Simulation summary

According to DFT (r2SCAN), CuAu-I AlAs2Ga has an a of 4.014 Å, a c of 5.665 Å, a mass density of 4.486 g/cm^3, a mean distance to the closest neighbouring atom of 2.455 Å, a minimum first-shell distance around As of 2.453 Å and a first-shell As bond distance (max.) of 2.459 Å.
At the DFT (r2SCAN) level, Al3As2N [I-4m2] (pressure: 12 GPa) shows an a of 3.645 Å, a c of 14.45 Å, a mass density of 4.233 g/cm^3, a mean distance to the closest neighbouring atom of 2.140 Å, a minimum first-shell distance around N of 1.960 Å and a first-shell N bond distance (max.) of 1.960 Å.
At the DFT (r2SCAN) level, C2Co4CuFeSc2 [I4/mmm] (pressure: 8 GPa) shows an a of 5.279 Å, a c of 7.653 Å, a mass density of 7.306 g/cm^3, a mean distance to the closest neighbouring atom of 2.030 Å, a minimum first-shell distance around Sc of 2.639 Å and a first-shell Sc bond distance (max.) of 2.673 Å.
According to DFT (r2SCAN), GaAl2P3 [C2221] has an a of 5.464 Å, a lattice parameter b of 16.40 Å, a c of 5.465 Å, a mass density of 2.938 g/cm^3 and a mean distance to the closest neighbouring atom of 2.366 Å.
At the DFT (r2SCAN) level, intermetallic PdCu4 [I4/m] (uniaxial strain ε = +1.5% along [001]) shows an a of 5.728 Å, a c of 3.729 Å, a mass density of 9.789 g/cm^3, a mean distance to the closest neighbouring atom of 2.515 Å, a minimum first-shell distance around Pd of 2.582 Å and a first-shell Pd bond distance (max.) of 2.605 Å.
According to DFT (r2SCAN), intermetallic W3Cr [Fm-3m] has an a of 6.196 Å, a mass density of 16.85 g/cm^3 and a mean distance to the closest neighbouring atom of 2.683 Å.
According to DFT (r2SCAN), the indium aluminum phosphide InAl2P3 [I-4m2] (uniaxial strain ε = +1% along [001]) has an a of 3.953 Å, a c of 17.02 Å, a mass density of 3.269 g/cm^3, a mean distance to the closest neighbouring atom of 2.407 Å, a minimum first-shell distance around P of 2.379 Å and a first-shell P bond distance (max.) of 2.531 Å.
According to DFT (r2SCAN), γ-dicalcium silicate has an a of 11.21 Å, a lattice parameter b of 6.747 Å, a c of 5.076 Å, a mass density of 2.981 g/cm^3 and a mean distance to the closest neighbouring atom of 1.827 Å. Experiment gives it a = 11.371, b = 6.782, c = 5.091 Å (diffraction, on the paper's own axes) and a density of 2.97 g/cm³ (γ (shannonite)).
At the hybrid DFT (HSE06) level, Al3AsGaP3 [Pm] shows an a of 6.408 Å, a lattice parameter b of 3.901 Å, a c of 6.750 Å, a mass density of 3.135 g/cm^3, a mean distance to the closest neighbouring atom of 2.379 Å and a β (conventional cell) of 90.01 degrees.
At the DFT (r2SCAN) level, CaO6SiTe [P-6c2] (uniaxial strain ε = +3% along [0001]) shows an a of 4.894 Å, a c of 10.58 Å, a mass density of 4.414 g/cm^3, a mean distance to the closest neighbouring atom of 1.884 Å, a minimum first-shell distance around Te of 1.922 Å and a first-shell Te bond distance (max.) of 1.922 Å.
According to DFT (r2SCAN), intermetallic Ti2PtNiAl2 [P-6m2] has an a of 4.337 Å, a c of 5.371 Å, a mass density of 7.658 g/cm^3 and a mean distance to the closest neighbouring atom of 2.546 Å.
According to DFT (r2SCAN), intermetallic Sr2Ga3Al [P-6m2] has an a of 4.344 Å, a c of 9.635 Å, a mass density of 4.339 g/cm^3 and a mean distance to the closest neighbouring atom of 2.826 Å.